Computed values

When Mn2 O6 Os1 Ra1 in P1, no. 1 is calculated with r²SCAN, the calculated bandgap is 0.75 eV.
We ran r2SCAN+rVV10 on BAsO3 in R3c and found that its E_f is -1.86 eV atom⁻¹.
We ran G0W0 with spin-orbit coupling on monoclinic NaSbS2 in C2/c and found that its calculated bandgap is 1.72 eV. Experimentally, it has a band gap of 1.73 eV (monoclinic, powder, 300 K, UV-Vis diffuse reflectance).
When Nb4 O5 in Cmmm, no. 65 is calculated with r²SCAN, the E_f is -2.39 eV atom⁻¹.
We ran DD-RSH-CAM with spin-orbit coupling on Ba2 Cl6 Pb1 in P-62m, no. 189 and found that its calculated bandgap is 5.40 eV.
When As2 Ga1 Li1 Mn1 in P-4m2, no. 115 is calculated with r²SCAN, the volume per atom is 21.1 Å³ per atom.
We ran the filling of voids (a learned potential's choice of filling) on Cu(AsF6)F in Imma and found that its lithium uptake in atoms per formula unit is 0.5.
When As3 Li5 Mo1 in P-1, no. 2 is calculated with r²SCAN, the E_f is -0.64 eV atom⁻¹.
When KCaBi in Pnma is calculated with HSE, the calculated smallest direct band-gap energy E_g,dir is 1.43 eV.
When Ni2 Sc1 Si3 in I4/mmm, no. 139 is calculated with r²SCAN, the magnetic moment per atom is 0.06 Bohr magnetons per atom.
We ran an optimally tuned hybrid (PBE-based) on BeIF in P21/c and found that its tuned short-range Fock exchange fraction α is 51.1 % and its WF spread Ω for the orbital used to tune the hybrid is 2.28 Å².
When ZrSnS3 in Pnma (gap: HSE06, wavelength: 589, thickness: 500) is calculated with r2SCAN+rVV10 with independent particles and HSE06's gap, where absorption reaches 1 per μm (remark: 0.33 eV above the gap), the photon energy at which the absorption coefficient reaches 1 μm⁻¹ is 1.86 eV.